First-principles data

| Crystal | Space group | Case | Method | Remark | Result | experimental value |
|---|---|---|---|---|---|---|
| LaTaO4 | P-4m2 | - | PBE | - | mean atomic volume 12.7 Å³ per atom | LaTaO4 (Cmc21): volume 13.70 Å³/atom (diffraction) |
| CrTiCN | Cm | +1.5% biaxial strain parallel to (001), zero out-of-plane strain | SevenNet-l3i5 (machine-learned potential) | - | avg. in-plane stress (+ = tension) 9.478 GPa | - |
| RbKCa2F6 | Fm-3m | +3% [001] uniaxial strain, lateral dimensions fixed | WC | doubtful | directionally averaged hole effective mass (harmonic mean) 3.663 mₑ | - |
| ordered Ga0.75Al0.25 | I4/mmm | at 16 gigapascals | PBE | doubtful | average electron speed at the Fermi level 15.22 10⁵ m/s | - |
| 4H hexagonal Ag | - | sheared by +2.25% between the [1-100] and [0001] axes | PBE | - | mean density of states in a window of roughly ±0.2 eV centred on E_F 0.277 states/eV per atom; average electron speed at the Fermi level 13.38 10⁵ m/s; shear stress τ 0.522 GPa | - |
| BaSrTi2O6 | Fm-3m | -1.5% (001) biaxial strain | WC | - | mean atomic volume 12.0 Å³ per atom | - |
| LiSbTe2 | P-3m1 | under uniaxial strain of -3% in the [0001] direction | vdW-DF-cx | without LO-TO splitting | highest Γ-point phonon frequency 289 cm-1 | - |
| CdTi2GeO6 | R3 | - | SevenNet-l3i5 (machine-learned potential) | - | C11 179.7 GPa; C12 93.70 GPa; C13 46.99 GPa; C33 77.05 GPa; C44 -3.17 GPa | - |
| MgCd2ZnSe4 | Amm2 | under uniaxial strain of -1.2% in the [100] direction | PET-OMAD-S+D3(BJ) (machine-learned potential) | - | mean atomic volume 25.2 Å³ per atom | - |
| Ga3NO3 | R-3m | -1% uniaxial strain along [11-20] | CHGNet 0.3.0 (machine-learned potential) | - | mean atomic volume 10.6 Å³ per atom | - |
| TiO2 | P42/mnm | on the lattice of SnO2 | HSE03 | - | calculated lowest direct bandgap 2.657 eV | unstrained TiO2 (rutile, P42/mnm): smallest direct gap 3.2 eV |
| Cd4AsPCl2 | Pm | Pm order with 46% unlike pairs | PBEsol | - | lattice parameter a 6.801 Å; unit cell dimension b 4.353 Å; c-axis lattice parameter 7.557 Å; D_calc 4.649 g/cm³; ⟨d_NN⟩ 2.548 Å | - |
| rock-salt TiN | Fm-3m | - | PET-OMat-S (machine-learned potential) | without LO-TO splitting | highest Γ-point phonon frequency 487 cm-1 | - |
| InBiS2 | P-6m2 | - | PET-MAD-S 1.6 (machine-learned potential) | without LO-TO splitting | highest Γ-point phonon frequency 287 cm-1 | - |
| HfMn2P | I4_1/amd | - | PBE | - | net magnetic moment μ 0.00 μ_B/atom | - |
| KLaTi2O6 | P4/mmm | +3% uniaxial strain along [100], other dimensions held | PET-OMat-S (machine-learned potential) | - | strain energy per atom 9.068 meV/atom; uniaxial tensile stress (negative in compression) 7.532 GPa | - |
| Hf5CrN6 | P4/mmm | - | PBE | - | net magnetic moment μ 0.22 μ_B/atom | - |
| LuPdIn | P-62m | - | PET-MAD-S 1.6 (machine-learned potential) | - | mean atomic volume 20.6 Å³ per atom | - |
| BaAlGe | P-6m2 | - | r2SCAN | - | mean density of states in a window of roughly ±0.2 eV centred on E_F 0.479 states/eV per atom; average electron speed at the Fermi level 4.857 10⁵ m/s | - |
| HfWO5 | I4mm | using the VWO5 cell parameters | r2SCAN | - | calculated band gap 2.13 eV | - |
| HfZrCrN3 | P3m1 | - | r²SCAN+rVV10 | - | mean density of states in a window of roughly ±0.2 eV centred on E_F 0.294 states/eV per atom; spin polarization around the Fermi energy -9.37 %; maximum local spin moment 2.447 Bohr magnetons | - |
| Hf2TiMoSi4 | Pmm2 | - | PBEsol | - | mean atomic volume 15.7 Å³ per atom | - |
| Mg2Zn3Te5 | Imm2 | - | PBEsol | - | calculated band gap 1.57 eV | - |
| Ba4Hf3ZrS12 | P-1 | -1% uniaxial strain along [001] | PBEsol | - | directionally averaged hole effective mass (harmonic mean) 0.343 mₑ; strain energy per atom 0.966 meV/atom; uniaxial tensile stress (negative in compression) -1.248 GPa | - |
| InScO3 | P6_3/mmc | - | PBEsol | - | formation energy from the elements -2.59 eV atom⁻¹ | - |
| InGa4Al3N8 | Cm | under uniaxial strain of +1% in the [001] direction | PBE | - | first-shell Al bond distance (max.) 1.950 Å; average transverse strain -0.239 % | - |
| MgCo6Si4Ge2 | P3m1 | - | r2SCAN | - | mean atomic volume 12.0 Å³ per atom | - |
| As2Br2ClI3 | - | two-dimensional structure | HSEsol | - | calculated lowest direct bandgap 3.086 eV | - |
| Sc2AlP3 | P-6m2 | at 5 GPa | r2SCAN | - | lattice parameter a 3.621 Å; c-axis lattice parameter 9.251 Å; D_calc 3.316 g/cm³; ⟨d_NN⟩ 2.584 Å; shortest bond length from Al to its first coordination sphere 2.546 Å; first-shell Al bond distance (max.) 2.546 Å | - |
| BaTiO2S | Pm | - | HSE06 | - | calculated lowest direct bandgap 2.814 eV | - |
| InGa2AlSe6 | R3 | - | PBE | doubtful: it includes the strain energy of another functional's geometry | formation energy from the elements -0.50 eV atom⁻¹ | - |
| Mg2PI | R3m | - | LDA (VWN) | doubtful | directionally averaged hole effective mass (harmonic mean) 0.414 mₑ | - |